Computed values

GeSi2O6 (space group C2, no. 5), Al_Si defect, x_Al = 25%; PBE+D3; total spin magnetic moment of the cell: 1 Bohr magnetons; highest spin magnetic moment among all atomic sites: 0.279 Bohr magnetons
rock-salt LiCl (space group Fm-3m), (001) surface, 10.3 Å film; PBE+D3; electron affinity: 0.6 eV
Pb3STe2 (space group I4/mmm, no. 139); r²SCANh; calculated band gap E_g: 0.7 eV
GaIn2Sb3 (space group Pm, no. 6), Ge_Sb defect (site 2 of 6), 1 out of 12; DFT (r2SCAN); unit-cell edge length a: 7.805 Å; cell length b: 4.497 Å; cell parameter along the c axis: 11.08 Å; average of the 4 shortest interatomic distances from the doping site: 2.592 Å; per-atom volume change ΔV/V_0: -2.065 %
CuBr2 (space group C2/m, no. 12), ε_biaxial = -0.8%, strain plane (001); PBE+D3(BJ); unit-cell edge length a: 7.104 Å; cell length b: 3.452 Å; cell parameter along the c axis: 6.759 Å [measured: CuBr2 (monoclinic layered, quasi-1D chains, C2/m): a = 7.2, b = 3.5, c = 7 Å (298 K, powder XRD, on the paper's own axes)]
GaAlSb2 (space group Pm); DFT (r2SCAN); unit-cell edge length a: 7.548 Å; cell length b: 4.358 Å; cell parameter along the c axis: 10.66 Å
Ni3Fe2Mn(001) (space group P2/m, no. 10), 18.2 Å slab; DFT-PBEsol; net magnetic moment μ: 1.6 μB per atom
AlSb(100) (space group I-4m2, no. 119), 5.5 Å slab; DFT (r2SCAN) (remark: doubtful: it includes the strain energy of another functional's geometry); γ_surf: 0.3 J m-2
Sn2ZnPt(11-20) (space group P-3m1, no. 164), 4.4 Å slab; DFT-PBE; γ_surf: 0.7 J m-2
PTaO4 (space group Cmmm, no. 65); DFT (r2SCAN); mean atomic volume: 9 Å^3/atom
AlB2-type HfB2 (space group P6/mmm); DFT (LDA); near-Fermi-level density of states (DOS, window half-width ≈ 0.4 eV): 0.091 states/eV per atom
AgLaO2 (space group R-3m, no. 166); SevenNet-l3i5 (machine-learned potential); mean atomic volume: 20 Å^3/atom